Computed values

Si | DFT-PBEsol | average volume per atom: 20.1 Å^3/atom [measured: volume 20.02 Å³/atom (diffraction)]
TiTaO4 (Pmma, #51) | DFT-PBEsol | average volume per atom: 17.6 Å^3/atom
WMoSe4 (C2/m) | rev-vdW-DF2 | average volume per atom: 20.6 Å^3/atom
ordered SnAs0.75P0.25 (Pm-3m, #221) | SevenNet-0 (machine-learned potential) | average volume per atom: 24.0 Å^3/atom
TaV4 (C2/m) | DFT-PBE | average volume per atom: 14.6 Å^3/atom
Na2Li2Ba3SrH12 (P-4m2, #115) | DFT-PBE | average volume per atom: 13.7 Å^3/atom
M-YTaO4 | DFT-PBE | average volume per atom: 12.5 Å^3/atom [measured: YTaO4 (P2/c): volume 12.21 Å³/atom (diffraction)]
YScAl2N4 (Pmmm, #47) | PET-OMAD-S (machine-learned potential) | average volume per atom: 10.9 Å^3/atom
B2NP (P3m1, #156) | DFT-PBE | average volume per atom: 8.9 Å^3/atom
CsRbPdBiAs (Amm2, #38) | DFT (LDA) | average volume per atom: 32.8 Å^3/atom
ZrGeO4 (I41/a) | SevenNet-0 (machine-learned potential) | average volume per atom: 10.8 Å^3/atom [measured: volume 10.41 Å³/atom (diffraction)]
ordered Ge0.25Si0.75 (R3m, #160) | DFT (r2SCAN) | average volume per atom: 20.7 Å^3/atom
double perovskite Ba2YNbO6 | DFT-PBE | average volume per atom: 15.4 Å^3/atom [measured: volume 14.99 Å³/atom (diffraction)]
hexagonal GaTe (P63/mmc) | PBE+D3(BJ) | average volume per atom: 29.9 Å^3/atom [measured: GaTe (C2/m): volume 29.94 Å³/atom (diffraction)]
ordered In0.25Ga0.75N (Pm, #6) | PET-OMat-S (machine-learned potential) | average volume per atom: 12.8 Å^3/atom
HfZrN2 (P4/mmm) | DFT-PBE | average volume per atom: 11.9 Å^3/atom
MgZn2Cd2O5 (Cm, #8) | DFT-PBEsol | average volume per atom: 13.4 Å^3/atom
eta-Ta2N3 (Pnma) | DFT-PBEsol | average volume per atom: 9.8 Å^3/atom
α-quartz SiO2 | SevenNet-0 (machine-learned potential) | average volume per atom: 13.4 Å^3/atom [measured: volume 12.55 Å³/atom (diffraction)]
GaFe3O6 (R3, #146) | PET-OMat-S (machine-learned potential) | average volume per atom: 10.5 Å^3/atom
Pb4TeSe3 (Pm-3m) | PET-OMat-S (machine-learned potential) | average volume per atom: 31.5 Å^3/atom
TiIrO4 (P2_1/c, #14) | DFT-PBEsol | average volume per atom: 10.5 Å^3/atom
FeCo2Pt3 (P4/mmm, #123) | DFT-PBEsol | average volume per atom: 13.1 Å^3/atom
InP | Vashishta (force field) | average volume per atom: 25.3 Å^3/atom [measured: volume 25.27 Å³/atom (diffraction)]
rock-salt HfN (Fm-3m) | DFT (r2SCAN) | average volume per atom: 11.6 Å^3/atom [measured: volume 11.53 Å³/atom (diffraction)]
LiCuCl2 (P3m1, #156) | DFT-PBE | average volume per atom: 20.4 Å^3/atom
CoNiCu2 (I-4m2) | EAM (force field) | average volume per atom: 11.4 Å^3/atom
Mg2Zn2H5F3 (Cm, #8) | DFT-PBE | average volume per atom: 10.4 Å^3/atom
Hg4TiGeSe8 (C2, #5) | DFT (r2SCAN) | average volume per atom: 27.7 Å^3/atom
α-TiCl3 | rev-vdW-DF2 | average volume per atom: 22.3 Å^3/atom [measured: volume 24.04 Å³/atom (diffraction)]
TiNb3C2N2 (P-6m2) | DFT-PBE | average volume per atom: 10.7 Å^3/atom
AlGa2B3N3P3 (P31m) | DFT-PBE | average volume per atom: 11.9 Å^3/atom